First-principles data

* monoclinic Co2NiAg (#11): GGA-PBEsol density of states within about 0.2 eV of the Fermi level 1.067 states/eV per atom, spin polarisation near the Fermi level -69.57 %, shear modulus (Hill average) 74.33 GPa, Young's modulus (Hill average) 196.5 GPa, largest spin moment on one atom 1.734 μB, Poisson's ratio (Hill average) 0.322
* Cs2AuSb (Cmcm): HSE theoretical smallest direct gap 1.834 eV, hole mass (harmonic mean over directions) 1.262 m_e
* orthorhombic Sr2PdO3 (#71): vdW-DF-cx (remark: doubtful: it includes the strain energy of another functional's geometry) formation energy -2.25 eV per atom
* orthorhombic ScPd (#65): HSE theoretical band gap 0.00 eV; vs experiment: ScPd (CsCl type, Pm-3m): band gap 0 eV (a metal, no gap)
* rhombohedral In7Te10 (#155), -0.75% isotropic strain within the (0001) plane: r²SCAN lattice constant a 15.15 Å, lattice constant c 19.27 Å, density 5.406 g/cm³, mean distance to the nearest neighbour 2.788 Å, shortest distance from Te to its first shell of neighbours 2.745 Å, longest distance from Te to its first shell of neighbours 2.870 Å; vs experiment: unstrained In7Te10 (R32): a = 14.873, c = 18.91 Å (diffraction)
* Cr2Pd2AgAu3 (Fmmm): GGA-PBEsol bulk modulus 163 GPa
* HfPdPtAl (F-43m): GGA-PBEsol lowest optical phonon at the zone centre (negative if imaginary) 61.66 cm⁻¹
* AlB2-type CrB2 (P6/mmm): BEEF-vdW (remark: doubtful) magnetocrystalline anisotropy (positive for an easy axis) 0.038 meV/atom, magnetocrystalline anisotropy per volume (positive for an easy axis) 0.799 MJ/m³, orbital moment of the most magnetic element -0.022 μB
* Sc3Hf3MnTeSe (P-6), spins alternating (10-10) planes: GGA-PBEsol density of states within about 0.4 eV of the Fermi level 0.874 states/eV per atom, largest spin moment on one atom 0.000 μB, energy relative to the ferromagnetic start -31.64 meV per Mn atom
* tetragonal TiCrFe2Ir2Al2 (#115): GGA-PBEsol (remark: not the ground state) formation energy -0.52 eV per atom
* trigonal SrBi2O6 (#162), external pressure of 7.5 GPa: HSE06@PBE theoretical smallest direct gap 3.084 eV
* tetragonal CBrN (#129), external pressure of 1 GPa: LDA lowest optical phonon at the zone centre (negative if imaginary) 77.94 cm⁻¹
* monoclinic YbPt5 (#8), +1% isotropic strain within the (001) plane: GGA-PBEsol lattice constant a 9.123 Å, lattice constant b 5.304 Å, lattice constant c 5.197 Å, density 18.64 g/cm³, mean distance to the nearest neighbour 2.707 Å, shortest distance from Pt to its first shell of neighbours 2.607 Å
* Ba3Pd2Cd2 (Immm), on the lattice of Ba3Pd2Zn2: r²SCAN mean distance to the nearest neighbour 3.001 Å, mean distance from the Cd site to its 3 nearest neighbours 2.783 Å
* rhombohedral Sr2OsBiO6 (#148): GGA-PBEsol formation energy -1.91 eV per atom
* B2 TiCo (#221): SevenNet-0 (machine-learned potential) bulk modulus 170 GPa; vs experiment: bulk modulus 154 GPa
* monoclinic C14H18Ag2Cl4N2 (#12): PBEsol+D3(BJ) (remark: doubtful) hole mass (harmonic mean over directions) 2.776 m_e
* Sc5In4Sn (P4/mmm), on the lattice of Sc5In4Ga: GGA-PBEsol density of states within about 0.2 eV of the Fermi level 1.077 states/eV per atom
* Co3Ga (Pm-3m): GGA-PBEsol density of states within about 0.2 eV of the Fermi level 1.610 states/eV per atom, mean Fermi velocity 1.500 10⁵ m/s, spin polarisation near the Fermi level -83.59 %, largest spin moment on one atom 1.333 μB, magnetocrystalline anisotropy (positive for an easy axis) 0.000 meV/atom, magnetocrystalline anisotropy per volume (positive for an easy axis) 0.000 MJ/m³
* Mg2In3 (R-3m): SevenNet-0 (machine-learned potential) lowest optical phonon at the zone centre (negative if imaginary) 31.48 cm⁻¹
* hexagonal MnGa2Al6 (#189), +2% uniaxial deformation along [0001], cell otherwise fixed: MACE-MPA-0 (machine-learned potential) energy relative to the unstrained cell 1.544 meV/atom, uniaxial stress, positive in tension 1.566 GPa
* Zr2N2O (I4/mmm), +2% biaxial strain in the (100) plane: GW (G₀W₀@HSE06) theoretical smallest direct gap 3.311 eV
* trigonal Ga2Al4AsP5 (#156): r²SCAN electron effective mass 0.34 electron masses
* C2H6Br2SSe (P21/c), at 0.5 GPa: r2SCAN+D3(BJ) lowest optical phonon at the zone centre (negative if imaginary) 16.54 cm⁻¹